{"compound": "CaNiPI", "space_group": "R3m", "system": "sheet, 1 layer", "method": "PBE+D3(BJ)", "E_form [eV atom⁻¹]": -0.75}
{"compound": "Pt3NiSi4", "space_group": "P21/m", "system": "(010) surface, 3.5 Å film", "method": "r²SCAN", "work function Φ [eV]": 4.81}
{"compound": "Hf4Ni4Si3Ge", "space_group": "P-43m", "method": "PBE", "reciprocal of the direction-averaged inverse hole effective mass [m₀]": 0.597, "largest normal-mode wavenumber at the simulation cell's Brillouin-zone center [cm-1]": 325.9, "energy relative to the composition-weighted average of HfNiSi and HfNiGe in their F-43m forms [meV atom⁻¹]": 0.207}
{"compound": "MgZnO2", "space_group": "P3m1", "system": "(11-20) surface, 9.9 Å film", "method": "LDA", "theoretical smallest direct gap [eV]": 1.879, "experimental value": "MgZnO2 (alloy, P63mc): band gap = 4.5 eV (film)"}
{"compound": "Y3Ag3Pb2Si", "space_group": "#189", "method": "LDA", "remark": "doubtful: it includes the strain energy of another functional's geometry", "E_form [eV atom⁻¹]": -0.50}
{"compound": "Pb4SnS5", "space_group": "#139", "system": "(100)-oriented surface, 8.5 Å film", "method": "HSEsol", "E_vac − E_CBM [eV]": 3.21}
{"compound": "V4AlC3 MAX phase", "method": "PBE", "electronic density of states near the Fermi level (within about 0.4 eV) [states/eV per atom]": 0.415}
{"compound": "rock-salt CdS", "space_group": "#225", "system": "(001)-oriented surface, 13.6 Å film", "method": "PBE", "remark": "doubtful: it includes the strain energy of another functional's geometry", "specific surface energy [J/m2]": 0.23}
{"compound": "fluorite-type CoSi2", "system": "(111)-oriented surface, 15.3 Å film", "method": "MACE-MPA-0 (machine-learned potential)", "specific surface energy [J/m2]": 1.51}
{"compound": "InAs", "space_group": "#156", "system": "O_As center, 1 in 18", "method": "HSE06", "remark": "doubtful", "net magnetic moment of the simulation cell (spin only) [μB]": 1}
{"compound": "IrPtGeSi", "space_group": "P21/m", "system": "(010) surface, 3.6 Å film", "method": "PBEsol", "average nearest-neighbor distance [Å]": 2.353, "vertical distance between the film's topmost and bottommost nuclei [Å]": 3.003, "minimum interatomic distance [Å]": 2.312}
{"compound": "YInO3", "space_group": "#155", "system": "neutral V_In center, 30-atom cell", "method": "r²SCAN", "average outward relaxation of the first-neighbor shell around the defect [Å]": 0.320, "max. displacement of host atoms [Å]": 0.410}